{"compound": "beta-Si3N4", "expt.": "formation enthalpy = -828 kJ/mol (powder, 298.15 K, fluorine combustion calorimetry)", "method": "GGA-PBEsol", "E_form [eV per atom]": -1.26}
{"compound": "FeNiSi2", "space_group": "Pmn21", "method": "LDA", "remark": "doubtful: it includes the strain energy of another functional's geometry", "E_form [eV per atom]": -0.60}
{"compound": "Mg5HgSTeSe4", "space_group": "Cm", "method": "MACE-MPA-0 (machine-learned potential)", "E_form [eV per atom]": -1.03}
{"compound": "NbTaNa2O6", "space_group": "P4/m", "method": "optB88-vdW", "remark": "doubtful: it includes the strain energy of another functional's geometry", "E_form [eV per atom]": -2.81}
{"compound": "InSbTe3", "space_group": "C2/m", "method": "PBE+D3(BJ)", "E_form [eV per atom]": -0.18}
{"compound": "ordered Ga0.5Al0.5N", "space_group": "P3m1", "method": "PBE+D3", "remark": "doubtful: it includes the strain energy of another functional's geometry", "E_form [eV per atom]": -1.01}
{"compound": "PbZrSrBaO6", "space_group": "P4_2/mmc", "method": "SCAN", "remark": "doubtful: it includes the strain energy of another functional's geometry", "E_form [eV per atom]": -2.77}
{"compound": "Bi2Ag2TeSCl4", "space_group": "Amm2", "method": "SevenNet-l3i5+D3(BJ) (machine-learned potential)", "E_form [eV per atom]": -0.65}
{"compound": "ZrHfSi2O8", "space_group": "I-4m2", "method": "r²SCAN", "remark": "doubtful: it includes the strain energy of another functional's geometry", "E_form [eV per atom]": -3.50}
{"compound": "TiLiO2", "space_group": "I4_1/amd", "method": "MACE-MPA-0 (machine-learned potential)", "E_form [eV per atom]": -2.75}
{"compound": "InAl5P2As3Sb", "space_group": "Cm", "method": "r²SCAN", "E_form [eV per atom]": -0.52}
{"compound": "B27 FeB", "expt.": "formation enthalpy = -71.13 kJ/mol (298 K)", "method": "SevenNet-l3i5 (machine-learned potential)", "E_form [eV per atom]": -0.43}
{"compound": "Sc2LuN3", "space_group": "P-3m1", "method": "PET-OMAD-S (machine-learned potential)", "E_form [eV per atom]": -1.93}
{"compound": "Hf2TeSO10", "space_group": "Pmc2_1", "method": "GGA-PBE", "E_form [eV per atom]": -2.06}
{"compound": "GaNaSe2", "space_group": "I4/mcm", "method": "optB88-vdW", "remark": "doubtful: it includes the strain energy of another functional's geometry", "E_form [eV per atom]": -0.93}
{"compound": "BSbO4", "space_group": "I-4", "method": "r²SCAN", "E_form [eV per atom]": -1.78}